compound, symmetry, system, measured, theory, remark, result
Cd3MgS2Se2, Cm, "(010) facet, 6.3 Å thick film", -, HSE06@PBE, -, calculated minimum direct band gap 2.769 eV
HfO2 (hafnium oxide), P42/nmc, "point defect Y_Hf, doped at 1 in 8, biaxially strained by +0.75% in the (001) plane", undoped HfO2 (phase not stated): band gap 5.8 eV (approximate), DFT-PBEsol, -, calculated maximum bandgap in the neighbourhood of the Fermi energy 4.647 eV; calculated ε(lowest unoccupied) − ε(highest occupied) 0.000 eV
GaAlN2, Pmc21, "(010) surface, 10.9 Å film", -, DFT-PBE, -, calculated E_gap 2.28 eV
Pb3Ba, R-3m, "(0001) facet, 22.9 Å thick film", -, DFT-PBE, doubtful: it includes the strain energy of another functional's geometry, specific surface energy 0.37 J/m^2
PdPtTe2S2, Pm, "point defect Br_Te (3-fold site), 1-in-8 replacement", -, PBE+D3(BJ), -, mean density of states in a window of roughly ±0.4 eV centred on EF 0.336 states/eV per atom
InGaN2, P3m1, -, "In0.5Ga0.5N (alloy, wurtzite, P63mc): band gap 1.75 eV (film, 295 K, optical absorption)", DFT-HSE06, -, calculated maximum bandgap in the neighbourhood of the Fermi energy 1.183 eV; calculated ε(lowest unoccupied) − ε(highest occupied) 1.183 eV
rock-salt titanium carbide, -, -, -, DFT (LDA), -, mean density of states in a window of roughly ±0.2 eV centred on EF 0.154 states/eV per atom; ⟨vF⟩ 5.532 10⁵ m/s
BiSbSeTe2, R3m, "two-dimensional structure, 2-layer slab", -, PBE0@PBE, -, calculated minimum direct band gap 1.219 eV
Cu2AgCo2, C2/m, "(001) facet, 4.3 Å thick film", -, RPBE, -, vacuum work function 3.96 eV
MoW2Si6, Fmmm, "(110) facet, 7.9 Å thick film", -, DFT-PBE, -, ⟨dNN⟩ 2.475 Å; film thickness t from the outermost nuclear positions 7.421 Å; shortest interatomic distance 2.356 Å
NiMg3F8, P2/m, "point defect O_F (site 2 of 4), with 6.25% oxygen", -, DFT-PBEsol, -, total spin moment per cell 5 μ_B; largest single-site spin moment (m_max) 1.747 μ_B
AuI, P42/ncm, -, -, DFT (LDA), -, reciprocal of the direction-averaged inverse hole effective mass 0.506 m_e
SnPdTh, F-43m, "(110) facet, 14.2 Å thick film", -, DFT-HSE06, -, calculated E_gap 0.34 eV
InGaAl2O6, R3, "Ti substituting for In, 1 in 4", -, DFT-PBEsol, -, total spin moment per cell 0.926 μ_B; largest single-site spin moment (m_max) 0.727 μ_B
Ru3Ta2Ti, P4/mmm, "(101) facet, 11.6 Å thick film", -, DFT-PBEsol, -, calculated E_gap 0.00 eV
In2ScYN4, Cm, "(010) facet, 6.6 Å thick film", -, DFT-r2SCAN, -, ionisation energy 4.16 eV
Pb4Pt, Ccce, -, -, DFT-PBEsol, -, GH 11.80 GPa; Hill-averaged Young's modulus 32.96 GPa
Mg2GeSiO6, R3, "point defect V_Ge (q = 0), supercell size: 40 atoms, reference: pure elements", -, DFT (LDA), doubtful: it includes the strain energy of another functional's geometry, E_form 11.20 eV
In2Al2S5O, C2, "(100) surface, 4.5 Å film", -, DFT-PBEsol, -, ⟨dNN⟩ 2.265 Å; film thickness t from the outermost nuclear positions 3.278 Å; shortest interatomic distance 1.941 Å
BaCl2 (barium chloride), P-62m, "(10-10) facet, 20.7 Å thick film", -, DFT-r2SCAN, -, EA 2.01 eV
SnPb2Mg3Se6, C2/m, "(010) surface, 12.4 Å film", -, DFT-PBE, -, ionisation energy 4.37 eV
LiH (lithium hydride), Fm-3m, "point defect Pb_Li, 1-in-27 replacement", -, DFT-HSE06, doubtful, total spin moment per cell 0.250 μ_B; largest single-site spin moment (m_max) 0.046 μ_B
HfSi (hafnium monosilicide), P63/mmc, -, -, DFT-PBEsol, -, mean density of states in a window of roughly ±0.2 eV centred on EF 0.337 states/eV per atom
IrPd, P4/mmm, -, -, DFT (LDA), -, mean density of states in a window of roughly ±0.4 eV centred on EF 1.233 states/eV per atom; alloy formation energy referenced to the Fm-3m phases of palladium and iridium 173.9 meV atom⁻¹